First-principles data

RhPt₃ intermetallic in Pm3̄m; r²SCAN+D3(BJ)-ATM; volume: 14.8 Å³/atom
hafnium arsenide (Hf₂As) in I4/mmm; rMS-RPBEl; formation energy: -0.59 eV/atom
ThCr2Si2-type SrCo₂Si₂, -0.5% biaxial strain in the (001) plane; MACE-MPA-0 (machine-learned potential) (remark: without LO-TO splitting); highest zone-center phonon frequency: 328 cm-1
Hf₂ZnAl₃ intermetallic in R3̄m; HSE06 (remark: without LO-TO splitting); highest zone-center phonon frequency: 476 cm-1
Mg₈In intermetallic in I4/mmm; mBEEF; formation energy: -0.04 eV/atom
orthorhombic KNbO₃, +1.6% biaxial strain in the (010) plane; r²SCAN; lattice constant a: 4.029 Å; lattice constant b: 5.670 Å; lattice constant c: 5.834 Å; density: 4.486 g/cm³; mean distance to the nearest neighbour: 2.084 Å; shortest distance from O to its first shell of neighbours: 1.867 Å; vs experimental value: KNbO3 (perovskite, Amm2): a = 4.007 Å (on the paper's own axes); unstrained KNbO3 (distorted perovskite, Amm2): density 4.62 g/cm³
ScPtZn intermetallic in I4mm; PBEsol; resistivity times mean free path, ρλ (mean over directions): 16.65 10⁻¹⁶ Ω m²; resistivity times mean free path, ρλ (in the basal plane): 14.09 10⁻¹⁶ Ω m²; resistivity times mean free path, ρλ (along c): 26.10 10⁻¹⁶ Ω m²; Poisson's ratio (Hill average): 0.348
Mg₇In intermetallic in Fm3̄m; SOGGA; volume: 22.4 Å³/atom
hafnium niobium titanium nitride (HfNbTi₂N₂) in Pm, on the lattice of HfZrTi2N2; r²SCAN; density of states within about 0.2 eV of the Fermi level: 0.459 states/eV per atom; Drude plasma energy (mean over directions): 3.291 eV; resistivity times mean free path, ρλ (mean over directions): 17.56 10⁻¹⁶ Ω m²
fluorite-type CrO₂ in Fm3̄m; WC; calculated band gap: 0.64 eV
calcium silver sulfide (CaAg₂S₄) in I4₁/a; BEEF-vdW; volume: 22.2 Å³/atom
Fr2MoOBr5 in I4mm; PBEsol; lowest optical phonon at the zone centre (negative if imaginary): 10.35 cm⁻¹
HRhSe₂ in Pmn2₁; mTASK; hole mass (harmonic mean over directions): 0.778 m_e
ordered Sr₀.₅Ca₀.₅O in I4₁/amd, +1.5% uniaxial strain along [110]; r²SCAN; lattice constant a: 5.028 Å; lattice constant c: 9.897 Å; density: 4.240 g/cm³; mean distance to the nearest neighbour: 2.411 Å; shortest distance from Sr to its first shell of neighbours: 2.516 Å; longest distance from Sr to its first shell of neighbours: 2.573 Å
TaRu3 in I4/mmm, on the lattice of WRu3; PBEsol; density of states within about 0.2 eV of the Fermi level: 0.984 states/eV per atom; mean Fermi velocity: 4.704 10⁵ m/s; Drude plasma energy (mean over directions): 7.145 eV; Drude plasma energy (in the basal plane): 7.136 eV; Drude plasma energy (along c): 7.162 eV; resistivity times mean free path, ρλ (mean over directions): 5.601 10⁻¹⁶ Ω m²
cubic ZnSe, at 1 GPa; N12-SX (remark: without LO-TO splitting); highest zone-center phonon frequency: 215 cm-1; vs experimental value: ZnSe (zinc blende, F-43m) at ambient pressure: highest zone-centre phonon 205 cm⁻¹ (powder, 300 K, Raman scattering)
strontium zinc oxide (SrZn₂O₃) in Immm; MACE-MPA-0+D3(BJ) (machine-learned potential); volume: 12.5 Å³/atom
Ti2TaN3 in I4/mmm; PBEsol; density of states within about 0.2 eV of the Fermi level: 0.419 states/eV per atom; shear modulus (Hill average): 185.7 GPa; Young's modulus (Hill average): 466.1 GPa; elastic constant C11: 554.0 GPa; elastic constant C12: 264.3 GPa; elastic constant C13: 131.6 GPa
barium copper oxide (Ba₂Cu₃O₅) in Cmmm; MACE-MPA-0 (machine-learned potential); volume: 15.5 Å³/atom
lanthanum aluminum oxide (La₃AlO) in Pm3̄m; HSE06; lowest optical phonon at the zone centre (negative if imaginary): 97.44 cm⁻¹
ordered Cd₀.₅Zn₀.₅Se₀.₅Te₀.₅ in R3m; r²SCAN; lattice constant a: 4.332 Å; lattice constant c: 21.19 Å; density: 5.560 g/cm³; mean distance to the nearest neighbour: 2.552 Å; shortest distance from Se to its first shell of neighbours: 2.448 Å; longest distance from Se to its first shell of neighbours: 2.661 Å
ScGaZnO4 in R3m, +0.75% biaxial strain in the (0001) plane; HSE06; calculated smallest direct gap: 4.230 eV
V₂MoCr intermetallic in Fm3̄m; PBEsol (remark: without LO-TO splitting); highest zone-center phonon frequency: 308 cm-1
Mo₂Ru₃Ni intermetallic in P3m1; HSE06; elastic constant C33: 535.9 GPa; elastic constant C44: 118.4 GPa; Poisson's ratio (Hill average): 0.325; longitudinal speed of sound in a polycrystal: 6.351 km/s; transverse speed of sound in a polycrystal: 3.232 km/s; elastic Debye temperature: 452.3 K